{"compound": "cristobalite-like germanium diselenide", "space_group": "I-42d", "system": "-2.4% uniaxial strain along [100]", "method": "DFT (PBE)", "CBM effective mass [m_e]": 0.72}
{"compound": "antifluorite magnesium plumbide", "method": "r2SCAN meta-GGA", "m.p. [K]": 863.4, "measured": "melting point = 823 K (by thermal analysis)"}